* Mg2TeO5 [Cmcm]: r²SCAN+U, scaled to measurement (remark: relaxed in a mixed state, so perhaps too high) r²SCAN+U emission energy E_em of Mn²⁺ 1.93 eV
* Tm2TeO6 [P4_2/mnm]: HSE06 volume per atom 13 Å3/atom
* hexagonal Pd2Ge [P-62m]: PBEsol volume per atom 15 Å3/atom
* In4IrLa [Pmma]: r2SCAN shear modulus of elasticity 40 GPa, E-modulus 104 GPa
* Tl5I2Cl3 [C2/m]: r²SCAN+rVV10 volume per atom 36 Å3/atom
* Sr14Sn3As12 [R3]: r²SCAN+rVV10 net magnetization 0.0 μB/atom
* Hf2C [P-3m1], helium interstitial defect (He(i)): r2SCAN binding energy of a single interstitial He atom -2.09 eV, V(host + one He atom) − V(host) 3.9 Å3, change in total magnetic moment of the cell on adding one He atom 1.73 Bohr magnetons
* FeCoPt2 [P4/mmm], (221) surface: r2SCAN workfunction 4.6 eV
* δ-SrSiO3: r²SCAN+rVV10 bulk elastic modulus 76 GPa [measured: SrSiO3 (Pm-3m): bulk modulus = 211 GPa (diamond-anvil cell P-V data)]
* SnP2Se3S3 [R3]: HSE06+D3 theoretical E_gap 1.6 eV
* perovskite TiYO3 [Pnma]: HSE06 theoretical E_gap 2.1 eV [measured: band gap = 1.0 eV (perovskite, Mott insulator)]
* FeIrO4 [Cmmm]: r2SCAN maximum local magnetic moment 3.72 Bohr magnetons, μ_0M 0.58 T, lowest energy among non-FM spin configurations, referenced to FM 5 meV per magnetic atom
* Cu2ZnSiSe3S [Cm]: HSE06 theoretical E_gap 1.8 eV
* CuZr2Mg [P4mm], (001) surface: r2SCAN hydrogen adsorption energy calculated with the r²SCAN functional -0.487 eV
* K2LiTa6O24P3 [P1], (101) surface: r2SCAN surface formation energy 0.9 J/m²
* Au6MgSc5 [Immm], (100) surface: r²SCAN+rVV10 surface formation energy 1.4 J/m²
* MnCd6O8 [Fm-3m]: HSE06 theoretical lowest direct bandgap 1.70 eV
* Zr15GeO32 [P1]: r2SCAN volume per atom 12 Å3/atom
* NaK3H4 [Pm-3m]: r2SCAN shear modulus of elasticity 13 GPa, E-modulus 30 GPa
* Zn3V2O8 [Cmce]: r2SCAN (remark: without LO-TO splitting) maximum zone-center phonon frequency (no LO-TO splitting) 899 1/cm
* Al16Ga8In7CoO48 [C2]: r²SCANh calculated density 4.78 g/cm^3, energy relative to competing phases 125 meV per atom
* ZrIn16Sc15S48 [P1]: r²SCAN+rVV10 shear modulus of elasticity 19 GPa, E-modulus 50 GPa
* Ga3SbTe3 [Cm], (40-1) surface: r²SCAN+rVV10 (remark: may be polar) surface formation energy 0.6 J/m²
* o-SiP2 [Pbam]: G0W0 with the Wannier-Mott model (from r²SCAN) (remark: with the binding by the Wannier-Mott model) theoretical optical band gap (G0W0-BSE) 2.06 eV, lowest direct excitonic transition energy from G₀W₀ and the Bethe–Salpeter equation 2.07 eV [measured: optical gap = 1.89 eV (300 K, optical absorption)]
* Ga8Cu7AgO16 [P1]: r2SCAN volume per atom 12 Å3/atom
* YSiSe3 [P21/c], start: r²SCAN: G0W0 from r²SCAN min. E_g^dir (G0W0, r2SCAN start) 3.24 eV, difference between the direct and fundamental band gaps (G0W0 from r2SCAN) 0.16 eV
* VNb [Pm-3m]: r2SCAN net magnetization 0.0 μB/atom
* Zn2CdO3 [Cc], (010) surface: the study of adsorption in HSE06 (starting from r²SCAN's structures) ΔE_ads(H2O) at the HSE06 level -1.18 eV, ΔE_ads(NH3) at the HSE06 level -1.16 eV, HSE06-calculated ΔΔE_ads(H2O − NH3) -0.03 eV
* AgNi2Zr2 [P4/mbm], (100) surface, treated as non-magnetic: r2SCAN workfunction 4.2 eV
* GaNb5Sb2 [I4/mcm]: r2SCAN mean E_vac for a set of vacancies 1.41 eV
* chromatite (CrCaO4): r²SCAN+rVV10 STH level depth 0.95 eV, self-trapped hole (STH) binding energy 0.358 eV
* cubic HfPbO3: G0W0 from r²SCAN theoretical G₀W₀ gap 3.73 eV [measured: HfPbO3 (perovskite, Pbam): band gap = 3.4 eV (optical measurement)]